crystal & space group & system & functional & remark & result & measured \\
\hline
tetragonal Ca$_2$RhGaN & P4/mmm, tetragonal & - & HSE06 & - & lowest q = 0 optical phonon frequency ν$_{opt}$ (minus sign if imaginary) 23.50 cm⁻¹ & - \\
orthorhombic TiSe$_3$ & Cmcm, orthorhombic & - & GFN1-xTB (tight binding) & - & cell volume per atom 18.6 Å³/atom & - \\
trigonal MgCd$_4$ZnS$_6$ & P3m1, trigonal & - & PBEsol & - & lowest q = 0 optical phonon frequency ν$_{opt}$ (minus sign if imaginary) 27.46 cm⁻¹; average high-frequency dielectric constant 5.799; average lattice thermal conductivity at 300 K 7.954 W/m-K; basal-plane (⊥ c) lattice thermal conductivity at T = 300 K 8.850 W/m-K; κ$_l$,avg (300 K, no isotope scattering) 8.233 W/m-K; directionally averaged long-wavelength refractive index 2.408 & - \\
rhombohedral InGa$_3$BBi$_5$ & R3m, rhombohedral & - & PBEsol & - & cell volume per atom 30.6 Å³/atom & - \\
PbIrF6 & R-3 & - & r2SCAN & - & stiffness matrix element C11 22.60 GPa; stiffness matrix element C12 14.35 GPa; stiffness matrix element C13 15.54 GPa; stiffness matrix element C33 36.02 GPa; stiffness matrix element C44 15.69 GPa; highest spin moment of any atom 0.603 μ_B & - \\
rhombohedral CaCd$_2$Zn$_2$Te$_5$ & R3m, rhombohedral & - & PET-OMat-S (machine-learned potential) & without LO-TO splitting & highest Γ-point phonon frequency 222 cm⁻¹ & - \\
tetragonal Sc$_3$RuPt$_2$ & P4/mmm, tetragonal & - & WC & - & cell volume per atom 16.8 Å³/atom & - \\
SrCu5 & F-43m & - & optB88-vdW & - & lowest q = 0 optical phonon frequency ν$_{opt}$ (minus sign if imaginary) 60.78 cm⁻¹ & - \\
orthorhombic MgSiAs$_2$ & Pna2$_1$, orthorhombic & - & LDA & - & enthalpy of formation -0.30 eV/atom & - \\
monoclinic ZrO$_2$ & P2$_1$/c, monoclinic & - & HSE03 & - & calculated bandgap energy 4.93 eV & band gap 5.5 eV \\
ZrCuNi3Ga & R3m & - & PBEsol & - & enthalpy of formation -0.39 eV/atom & - \\
cubic ScFe$_2$In & Fm$\bar{3}$m, cubic & - & HSE03 & - & DOS within ~0.2 eV of E$_F$ 0.818 states/eV per atom; degree of spin polarisation around E$_F$ -56.95 %; highest spin moment of any atom 3.154 μ_B & - \\
orthorhombic YSc$_2$InN$_4$ & Pmm2, orthorhombic & under biaxial strain of +2% in the (010) plane & r2SCAN & - & cell volume per atom 12.9 Å³/atom & - \\
rhombohedral La$_4$Sc & R$\bar{3}$m, rhombohedral & - & PBEsol & - & enthalpy of formation 0.04 eV/atom & - \\
rhombohedral In$_4$BPSb$_4$ & R3m, rhombohedral & - & SevenNet-l3i5 (machine-learned potential) & - & lowest q = 0 optical phonon frequency ν$_{opt}$ (minus sign if imaginary) 22.01 cm⁻¹ & - \\
cubic SrLaAgGe & F$\bar{4}$3m, cubic & - & PBEsol & - & polycrystalline longitudinal sound velocity 3.713 km s⁻¹; polycrystalline transverse sound velocity 2.037 km s⁻¹; Θ$_D$ (elastic) 226.8 K & - \\